formula & symmetry & system & method & remark & result & measured \\
\hline
WSSe & R3m & sheet, 3 layers & DFT (LDA) & doubtful & electron affinity 5.29 eV & - \\
MgSiO₃ (magnesium metasilicate) & C2/m & (100) surface plane, 12.3-Å-thick slab & DFT-PBEsol & - & mean distance to the nearest neighbour 1.711 Å; distance between the film's outermost nuclei 11.93 Å; shortest distance between two atoms 1.600 Å & - \\
SrPtAs & P63/mmc & (11-20) surface, 10.7 Å film & PW91 & - & work function 3.76 eV & - \\
WMoS3Se & - & Sc substituting for Mo in a sheet, 25% Sc & DFT-PBEsol & doubtful & work function 5.74 eV & - \\
SiGe & P3m1 & neutral Ge monovacancy (V_Ge) (site 1 of 4), 32-atom cell, Ge-rich growth conditions & DFT (LDA) & doubtful: it includes the strain energy of another functional's geometry & formation energy 2.83 eV & - \\
BaNi₂As₂ & C2/m & (001) surface plane, 7.9-Å-thick slab & DFT-PBE & - & density of states within about 0.2 eV of the Fermi level 0.535 states/eV per atom & - \\
AuIn₂ & Fm3̄m & (110) surface plane, 11.5-Å-thick slab & DFT-PBE & doubtful & density of states within about 0.2 eV of the Fermi level 0.377 states/eV per atom & - \\
RuPdZnPb & P4mm & neutral Pd on the Zn site (Pd_Zn), 32 atoms/cell & DFT (r2SCAN) & - & density of states within about 0.4 eV of the Fermi level 0.485 states/eV per atom & - \\
InGa₃TeSe₃ & P3m1 & P substitutional on Te (P_Te), biaxially strained by -0.75% in the ordered crystal's own (0001) plane, 1 out of 4 & PBE+D3(BJ) & - & lattice constant a 3.883 Å; lattice constant c 16.13 Å; mean distance from the doped site to its 3 nearest neighbours 2.319 Å; change in volume per atom -2.285 % & - \\
Ni2InSb & Pmn21 & (100) surface, 3.8 Å film & DFT-PBEsol & - & mean distance to the nearest neighbour 2.471 Å; distance between the film's outermost nuclei 3.173 Å; shortest distance between two atoms 2.440 Å & - \\
L10 NiPt & P4/mmm & Pd substitutional on Pt (Pd_Pt), sublattice concentration 1/16 & DFT (r2SCAN) & - & density of states within about 0.4 eV of the Fermi level 1.018 states/eV per atom; spin polarisation near the Fermi level -58.89 %; net spin moment of the cell 20.19 μB; largest spin moment on one atom 0.918 μB & - \\
wurtzite GaP & P63mc & Zn substituting for Ga, 12.5% Zn & DFT-PBE & - & calculated widest gap near the Fermi level 1.294 eV; calculated gap between filled and empty levels 0.000 eV & GaP (P63mc): band gap = 2.19 eV (nanostructure, film, 10 K, photoluminescence excitation) \\